Computed values

| crystal | space group | system | theory | remark | result | measured |
|---|---|---|---|---|---|---|
| wurtzite aluminum arsenide | P63mc, no. 186 | temperature: 300, bands: hse06, carriers: holes, doping: 19 | strained cells' levels (r²SCAN, without spin-orbit coupling) | - | deformation potential constant for holes 3.1 eV | - |
| Ge2SeS | P21/m, no. 11 | - | r²SCAN+rVV10 | - | net spin moment 0.00 Bohr magnetons per atom | - |
| MnFeNi2B3(3 0 2) surface | Pnma, no. 62 | - | DFT (r2SCAN) | - | specific surface energy 2.60 J m⁻² | - |
| HfTi2C3(01-12) surface | P-3m1, no. 164 | - | DFT (r2SCAN) | - | work function φ 4.41 eV | - |
| Sr3Sc2Si3O12 | Ia-3d, no. 230 | - | r²SCAN0, of the electrons alone, at long wavelengths | - | refr. index 1.753; Δn 0.000 | - |
| Pd3Au2Cd | P4/nmm, no. 129 | - | DFT (r2SCAN) | - | density 13.91 g cm⁻³; energy above the convex hull of competing phases 7 meV per atom; cohesion energy 3.64 eV per atom; electronic density of states at the Fermi level N(EF) 0.24 per eV per atom | - |
| KPb2MgZnV3O12 | Cc, no. 9 | - | r²SCAN+U | - | modulus of rigidity 36 GPa; elastic modulus 94 GPa | - |
| Nb12CdSb3 | Fm-3 | - | DFT (r2SCAN) | - | modulus of rigidity 51 GPa; elastic modulus 140 GPa | - |
| LiTaOsSi | F-43m, no. 216 | temperature: 300, mass of: Si, mass: 24.2 | Boltzmann equation in r²SCAN, with Si's mass set to 24.2 | - | orientation-averaged phonon thermal conductivity at 300 K from the Boltzmann transport equation using r²SCAN and a modified mass for one element 29.61 W m-1 K-1; r2SCAN Boltzmann-transport lattice thermal conductivity κl along the best-conducting direction at 300 K after mass substitution on one element 29.61 W m-1 K-1; κ_lat along the lowest-conductivity axis (T = 300 K, BTE, r²SCAN, mass of one atomic species changed) 29.61 W m-1 K-1; ratio of maximum to minimum directional lattice thermal conductivity at 300 K from the Boltzmann transport equation with r2SCAN and an altered atomic mass for one element 1.00; isotopically pure average lattice thermal conductivity at 300 K (r2SCAN, BTE, one element's mass changed) 29.97 W m-1 K-1; average frequency-normalised phonon broadening at 300 K from Boltzmann transport in r2SCAN with a modified mass for one element 0.48 % | - |
| BiAsO3 | P21/c | - | r²SCAN+D4 | - | net spin moment 0.00 Bohr magnetons per atom | - |
| MgInAsSe | P3m1, no. 156 | - | hybrid DFT (HSE06) | - | heat of formation -0.82 eV per atom | - |
| MnP-type chromium monophosphide | - | spin polarization neglected | DFT (r2SCAN) | - | volume per atom 12.0 Å³ per atom | CrP (Pnma): volume = 12.47 Å³/atom (diffraction) |
| phosphorus oxynitride (PON) | Ima2, no. 46 | - | DFT (r2SCAN) | - | heat of formation -1.25 eV per atom | PON (alloy, I-42d): formation enthalpy = -371.7 kJ/mol, or -1.284 eV/atom (298 K, high-temperature solution calorimetry in sodium molybdate melt) |
| Sr2La2PtZnPb2 | P-4m2, no. 115 | - | DFT (r2SCAN) | - | heat of formation -0.64 eV per atom | - |
| Zn2Ge5N8 | Pmn21, no. 31 | temperature: 300 | Boltzmann equation in the hybrid HSE06 | - | average lattice thermal conductivity at 300 K (HSE06) 62.4 W m-1 K-1; LTC in the most thermally resistive direction at 300 K from the phonon Boltzmann equation at the HSE06 level 44.73 W m-1 K-1; κL,max/κL,min at 300 K (HSE06, BTE) 1.77; HSE06 mean relative line width of the phonon modes at 300 K from the Peierls-Boltzmann equation 0.40 %; coherence (tunnelling) conductivity normalised to total κL at 300 K (HSE06 + BTE) 0.39 % | - |
| ZnGaSnAs3 | C2221, no. 20 | - | r²SCAN+rVV10 | - | volume per atom 24.1 Å³ per atom | - |
| Cu3Co3S8 | R-3m, no. 166 | - | DFT (r2SCAN) | - | r2SCAN resistivity of a square wire of width 8 nm at 300 K 78.1 μΩ·cm | - |
| Sr4Ga8Ge15 | R3, no. 146 | - | r²SCAN+rVV10 | - | volume per atom 22.5 Å³ per atom | - |
| Hf2MoO6 | P-1, no. 2 | - | Boltzmann equation in r²SCAN+U | without scattering by spins | lattice thermal conductivity anisotropy κ_max/κ_min at 300 K (r2SCAN+U, BTE) 1.67; κ_lat along the lowest-conductivity axis (T = 300 K, BTE, r²SCAN+U) 15.01 W m-1 K-1; average lattice thermal conductivity at 300 K (r2SCAN+U) 19.4 W m-1 K-1 | - |
| MgCd3Te4 | P-43m, no. 215 | - | G0W0@r²SCAN (with r²SCAN's spin-orbit coupling added) | - | smallest direct bandgap in single-shot GW (G₀W₀) with spin–orbit effects 2.06 eV; computed direct QP gap minus fundamental QP gap (G_0W_0, SOC included) 0.00 eV | - |
| Pb3Bi2Te6 | Cmcm | - | r²SCAN+rVV10 | - | density 7.92 g cm⁻³; energy above the convex hull of competing phases 39 meV per atom; cohesion energy 3.03 eV per atom | - |
| NiCu4Zn4 | I4/mmm | - | DFT (r2SCAN) | - | density 8.72 g cm⁻³; energy above the convex hull of competing phases 30 meV per atom; cohesion energy 3.01 eV per atom; electronic density of states at the Fermi level N(EF) 0.34 per eV per atom | - |
| BeWN2 | R3m | - | DFT (r2SCAN) | - | density 10.34 g cm⁻³; energy above the convex hull of competing phases -89 meV per atom; cohesion energy 6.25 eV per atom | - |
| α-gallium(III) nitride | - | - | TASK | - | computed energy difference ΔEg between the smallest direct and fundamental band gaps in TASK 0.00 eV | - |